Simulation summary

Crystal  Symmetry  System  measured  Theory  Remark  Theoretical minimum vertical band gap [eV]
In6Se3Te2S  Cm  sheet, 2 layers  -  HSE06@PBE  -  1.623
AlH$_3$  Pnnm, orthorhombic  (010) face, 7.3 Å thick  bulk AlH3 (R-3c): optical gap = 3.72 eV (powder, UV-vis diffuse reflectance absorption edge)  DFT-PBE  doubtful: the cells may differ in a second way, such as a distortion that only some of them made, so their differences needn't come from the stated change  2.687
ordered Hf$_{0.75}$Ti$_{0.25}$S$_{0.25}$Se$_{1.75}$  Cm, monoclinic  -  -  DFT-PBE  doubtful: the gap is so narrow that the bands may be crossed or inverted  0.102
PdSe2  Pa-3  (110) surface, 4.5 Å film  -  optB88-vdW  doubtful: the gap is so narrow that the bands may be crossed or inverted  0.066
CsCl  -  (110) surface slab, ~14 Å thick  -  PBE0+D3(BJ)-ATM  -  6.227
Zr2TiSnN4Cl4  Fmm2  -  -  DFT-HSE06  -  2.377
Li$_3$As  P6/mmm, hexagonal  (11$\bar{2}$0) face, 9.0 Å thick  -  DFT-PBEsol  -  1.277
TlI  -  (110) surface slab, thickness ≈ 15 Å, In substituted for the outermost Tl  -  DFT-r2SCAN  -  1.645
Al$_2$BiLaO$_6$  I$\bar{4}$2m, tetragonal  (100) face, 10.7 Å thick  -  HSE06@PBE  -  3.882
GeSb2Se2Te2  R3m  -  -  DFT-HSE06  -  0.652
Cd3Zn2Se4Te  Cm  (010) surface, 4.3 Å film  -  SCAN  -  2.340
GeSSe  P3m1  sheet, 2 layers  -  HSE03  -  1.003